compound	symmetry	system	measured	method	remark	result
V2ZnN	R-3m	-	-	HSE	-	calculated band gap 0.00 eV
Ca2CuN2	I4/mmm	Ag-for-Cu substitution, 1 out of 9	-	r2SCAN+SOC	-	electronic DOS in a window of about ±0.4 eV centered on the Fermi energy 0.596 states/eV per atom
GeRuTi	Pnma	-	-	BEEF-vdW	-	electronic DOS in a window of about ±0.4 eV centered on the Fermi energy 0.603 states/eV per atom
1T-niobium disulphide	-	Sb-for-Nb substitution, 1 out of 9	-	HSE06+D3(BJ)	-	electronic DOS in a window of about ±0.4 eV centered on the Fermi energy 0.308 states/eV per atom
SSb4Se5	-	isolated sheet	-	LDA	doubtful: it includes the strain energy of another functional's geometry	mixing enthalpy ΔH_mix with respect to Sb2S3 and Sb2Se3 in the same 2D structure -2.949 meV/atom
PtSSn	Pca2_1	-	-	SevenNet-0 (machine-learned potential)	-	frequency of the lowest Γ-point optical mode (negative values denote imaginary frequencies) 57.35 cm^-1
zircon-type scandium arsenate	-	(110)-oriented surface, 7.1 Å slab	-	GGA-PBEsol	-	valence band maximum below the vacuum level 7.82 eV
Ba2BrF2I	P4mm	neutral F vacancy, supercell size: 24 atoms	-	MS1	-	total spin magnetic moment of the cell 1 μB; maximum spin magnetic moment on a single atom 0.032 μB
Hf2VZn	P4/mmm	(110) surface, 16.2 Å film	-	GGA-PBEsol	doubtful	electronic DOS in a window of about ±0.2 eV centered on the Fermi energy 1.214 states/eV per atom; spin polarization near the Fermi level 10.34 %; maximum spin magnetic moment on a single atom 1.350 μB
Ti2Rh3Cu	P-3m1	neutral Rh vacancy (next to 3 Cu, 6 Rh and 5 Ti), 36-atom cell	-	optB88-vdW	-	electronic DOS in a window of about ±0.4 eV centered on the Fermi energy 0.501 states/eV per atom
AlW	-	(001) thin film, t_film ≈ 12 Å, surface ∥ parent {100}_cubic, outermost Al → Cu	-	optB86b-vdW	-	work function 4.82 eV
Zr4C2NO	Cmmm	-	-	BEEF-vdW	-	formation energy per atom -1.58 eV per atom
Na2AgAsS4	Pmn21	-	-	r²SCAN	-	average distance from Na to its 4 nearest neighbors 2.747 Å
AuCoS2	P6_3/mmc	-	-	r²SCAN	-	harmonic mean of the directional hole effective masses 0.868 m_e
LaFe2Si	R-3m	(11-20) surface, 4.0 Å film	-	GGA-PBEsol	-	net magnetic moment μ 0.86 μB/atom
NiRuY2	P4/mmm	(110)-oriented surface, 9.5 Å slab	-	r²SCAN	doubtful: it includes the strain energy of another functional's geometry	E_surf 1.54 J m-2
SrPbSe2	P4/mmm	(110) surface, 15.4 Å film	-	r²SCAN	-	valence band maximum below the vacuum level 4.40 eV
FeCo6Ni2	-	(001) film, about 10 Å thick (on the ordered crystal's own axes), with Pd for the outermost Co	-	LDA	-	net magnetic moment μ 1.22 μB/atom
IrCu2Al9	P4/mmm	neutral Ir vacancy, 48-atom cell, from the pure elements	-	HSE	doubtful: it includes the strain energy of another functional's geometry	E_form 2.77 eV
ZrMo2SiC4	P3m1	(11-20) surface, 3.4 Å film	-	HSE	-	electronic DOS in a window of about ±0.2 eV centered on the Fermi energy 0.436 states/eV per atom
Co2Cu3NiRu	Fmm2	-	-	r²SCAN	-	lattice parameter a 3.612 Å; lattice parameter b 3.614 Å; c lattice constant 24.83 Å; calculated density 9.596 g/cm3; mean nearest-neighbor separation 2.492 Å; average distance from Ni to its 12 nearest neighbors 2.496 Å
CaPtIn5	P4/mmm	Ge substituting for In (11-fold site), 1 in 20	-	r2SCAN+SOC	-	electronic DOS in a window of about ±0.4 eV centered on the Fermi energy 0.341 states/eV per atom
Fe3Ge	Fm-3m	-	Fe3Ge (Fm-3m): a = 5.77 Å (nanostructure, HAADF-STEM)	r²SCAN	-	lattice parameter a 5.752 Å
Ti2Pd2Au2InAl	P-4m2	neutral In-on-Pd antisite, 32-atom cell	-	GGA-PBEsol	-	electronic DOS in a window of about ±0.4 eV centered on the Fermi energy 0.588 states/eV per atom